Simulation summary

Compound & Space group & Case & Theory & Remark & Result & lab value \\
\hline
SnSi2O6 & C2 & - & DFT (LDA) & - & mean atomic volume 13 Å³ per atom & - \\
ZrPt$_{4}$Se$_{10}$ & P$\bar{3}$m1 & - & DFT-PBE & - & density of states within about 0.4 eV of the Fermi energy 0.216 states/eV per atom & - \\
Mo$_{2}$NbTiO$_{10}$ & P4mm & - & PET-OMat-S (machine-learned potential) & without LO-TO splitting & highest phonon wavenumber at q = 0 (without LO–TO splitting) 826 cm-1 & - \\
InAl$_{3}$O$_{6}$ & R3 & - & DFT-PBEsol & - & mean atomic volume 9 Å³ per atom & - \\
Sc$_{2}$LaN$_{3}$ & P$\bar{3}$m1 & at the lattice parameters of YSc$_{2}$N$_{3}$ & MACE-MPA-0 (machine-learned potential) & - & Voigt–Reuss–Hill shear modulus 117.1 GPa; E$_{Hill}$ 296.9 GPa; elastic tensor component C$_{11}$ 344.8 GPa; elastic tensor component C$_{12}$ 123.8 GPa; elastic tensor component C$_{13}$ 153.8 GPa; elastic tensor component C$_{33}$ 368.6 GPa & - \\
eskolaite (chromia) & - & (11$\bar{2}$0)-plane biaxial strain: +1%, cell clamped out of plane & PET-OMat-S (machine-learned potential) & - & elastic strain energy 2.806 meV/atom; ⟨σ$_{∥}$⟩ (tension positive) 4.300 GPa & - \\
beta-indium monoselenide & - & -3% biaxial strain parallel to (0001) & DFT (LDA) & - & harmonic average of the effective mass of holes over crystal directions 0.258 m₀; elastic strain energy 14.31 meV/atom; ⟨σ$_{∥}$⟩ (tension positive) -2.855 GPa & unstrained InSe (γ, R3m): hole mass = 0.73 m_e (in the basal plane, photoluminescence) \\
Sr2GaTaO6 & I4/m & -1% biaxial strain in the (001) plane & DFT-PBE & - & lowest optical phonon frequency at Γ (imaginary shown as negative) 44.71 cm-1; mean high-frequency relative permittivity 4.519; n$_{avg}$ (long-wavelength limit, mean over directions) 2.126; birefringence n$_{∥}$ − n$_{⊥}$ relative to the optic axis 0.018 & - \\
tricobalt tetrasulfide & Fd$\bar{3}$m & +2% biaxial strain parallel to (001) & DFT-PBEsol & - & mean atomic volume 14 Å³ per atom & unstrained Co3S4 (Fd-3m): volume = 14.84 Å³/atom (diffraction) \\
WNbS$_{2}$Se$_{2}$ & P3m1 & - & PBE+D3(BJ) & - & formation energy from the elements -0.9 eV/atom & - \\
cubic zirconia & Fm$\bar{3}$m & under an applied pressure of 6 GPa & DFT-PBEsol & - & electron effective mass 0.74 m₀ & - \\
ReCsSe$_{4}$ & I4$_{1}$/amd & - & MACE-MPA-0+D3(BJ) (machine-learned potential) & without LO-TO splitting & highest phonon wavenumber at q = 0 (without LO–TO splitting) 285 cm-1 & - \\
ScBaGeH & P$\bar{6}$m2 & - & DFT-PBEsol & - & K$_{0}$ 50 GPa & - \\
Ca3TiCAs2 & P-6m2 & - & DFT-PBE & not the ground state & mean atomic volume 23 Å³ per atom & - \\
AlSc$_{4}$N$_{5}$ & Immm & - & DFT-r2SCAN & - & longest Al bond length in the first coordination shell 2.230 Å & - \\
FeMg$_{3}$Si$_{2}$O$_{8}$ & Pmc2$_{1}$ & -1% biaxial strain parallel to (001) & DFT-r2SCAN & - & magnetization M 0.3 μ_B/atom & - \\
GaIn$_{3}$Te$_{4}$ & P3m1 & - & PBE+D3(BJ) & - & computed min. direct gap 0.210 eV & - \\
L12 Au$_{3}$Ni & Pm$\bar{3}$m & uniaxial strain ∥ [110]: +1.5% & EAM (force field) & - & elastic strain energy 1.141 meV/atom; σ (uniaxial, tension positive) 1.512 GPa & - \\
GaBP2 & P-4m2 & - & PET-OMAD-S (machine-learned potential) & - & K$_{0}$ 115 GPa & - \\
silica & P6$_{5}$22 & uniaxial strain ∥ [0001]: -0.75% & DFT-HSE06 & - & computed band gap 7.4 eV & unstrained SiO2 (phase not stated): band gap = 9.0 eV (indirect) \\
Ti$_{2}$MgO$_{4}$ & Fd$\bar{3}$m & +1% biaxial strain parallel to (001) & DFT-PBEsol & doubtful & elastic strain energy 1.209 meV/atom; ⟨σ$_{∥}$⟩ (tension positive) 1.935 GPa & - \\
Ga$_{2}$CdPdNa & P4/nmm & at the lattice parameters of SrPdCdGa$_{2}$ & DFT-PBEsol & doubtful: the k-mesh, or the interpolation on it, may be too coarse & density of states within about 0.2 eV of the Fermi energy 0.407 states/eV per atom & - \\
Ni$_{3}$Pd$_{3}$GeSi$_{2}$ & P$\bar{6}$ & - & DFT-PBEsol & - & density of states within about 0.2 eV of the Fermi energy 0.271 states/eV per atom & - \\
ScB$_{5}$P$_{6}$ & Amm2 & - & PET-MAD-S 1.6 (machine-learned potential) & doubtful: it includes the strain energy of another functional's geometry & formation energy from the elements 0.1 eV/atom & - \\
TaWC2 & R-3m & - & DFT-PBE & - & mean atomic volume 11 Å³ per atom & - \\
Au$_{6}$CSi$_{2}$ & P$\bar{6}$2m & - & DFT-PBEsol & - & mean atomic volume 16 Å³ per atom & - \\
W2Se3S & - & sheet, -1% biaxial strain in its plane & DFT-PBE & - & elastic strain energy 2.961 meV/atom; mean normal membrane stress (tension positive) -1.558 N/m & - \\
cubic perovskite cesium magnesium fluoride & - & - & DFT-PBE & - & lowest optical phonon frequency at Γ (imaginary shown as negative) 143.7 cm-1; mean high-frequency relative permittivity 2.410; n$_{avg}$ (long-wavelength limit, mean over directions) 1.552; birefringence n$_{∥}$ − n$_{⊥}$ relative to the optic axis 0.000 & - \\
SnAl$_{2}$CdO$_{6}$ & P$\bar{3}$m1 & -0.75% biaxial strain parallel to (0001) & r²SCAN+D3(BJ) & - & lowest optical phonon frequency at Γ (imaginary shown as negative) 57.95 cm-1 & - \\
titanium dioxide & Pnma & - & DFT-PBEsol & - & a 5.916 Å; cell length b 3.721 Å; c-axis length 8.999 Å; calculated density 2.678 g/cm³; average nearest-neighbor distance 1.823 Å; shortest O nearest-neighbour distance 1.768 Å & TiO2 (tetragonal): density = 4.27 g/cm³ \\
Sn5C2Ge3 & I-4m2 & - & DFT-PBEsol & - & mean atomic volume 23 Å³ per atom & - \\
fcc Fe & Fm-3m & - & DFT-PBE & - & mean atomic volume 11 Å³ per atom & volume = 11.58 Å³/atom (diffraction) \\